## FePd3Pt5 in Imm2, spins ferromagnetic
r2SCAN results
enthalpy of formation: -0.2 eV/atom

## Hf2SnGeO8 in Cmmm
r²SCAN+rVV10 results
effective mass of electrons: 0.36 m_e

## Te in Pm-3m, at 3 GPa
GW (G0W0 from PBEsol) results
calculated band gap: 0.0 eV
lab value: Te (trigonal, P3121) at ambient pressure: band gap 0.32 eV (quoted from earlier literature)

## LaAgIn5 in P4/mmm, -2.25% biaxial strain in the (001) plane
rev-vdW-DF2 results
remark: doubtful
average DOS within approximately ±0.2 eV of the Fermi level: 0.471 states/eV per atom

## ilmenite-type ZnSnO3, +0.5% uniaxial strain along [0001]
LDA results
effective mass of electrons: 0.18 m_e

## Nb2O5 in C2/m, +2.25% shear strain between [100] and [010]
HSE06+BSE results
binding energy of the first direct exciton: 0.658 eV
first bright exciton energy EX: 3.599 eV
n(589 nm) with excitonic effects: 2.208
lab value: unstrained Nb2O5 (B, C2/c): refractive index 2.64 (at 632.8 nm)

## BaMgAsF in P4/nmm
HSE06 results
calculated Eg (direct): 2.239 eV

## CTe2 in R-3m
SevenNet-0+D3(BJ) (machine-learned potential) results
remark: doubtful: it relaxed to a cell whose proportions differ from the given one's by over 8%
bulk modulus: 21 GPa